First-principles data

trigonal Cu$_{2}$TiF$_{6}$ (P$\bar{3}$1m) by r²SCAN (remark: without LO-TO splitting) -> highest Γ-point phonon frequency 512 cm^-1
trigonal AlGa$_{3}$AsSb$_{3}$ (P3m1), -1% biaxial strain parallel to (0001) by r²SCAN -> (0001) out-of-plane strain 0.385 %
PbMg2Se2Te (Immm) by HSE -> theoretical lowest direct band-gap energy E$_{dir}$ 1.875 eV, direction-averaged hole mass m$_{h}$ (harmonic mean) 0.148 mₑ
monoclinic SrAl$_{2}$O$_{4}$ (strontium monoaluminate) (P2$_{1}$), -1.5% biaxial strain parallel to (010) by TPSS -> average volume per atom 14 Å³/atom; vs experiment: unstrained SrAl2O4 (P21): volume 13.71 Å³/atom (diffraction)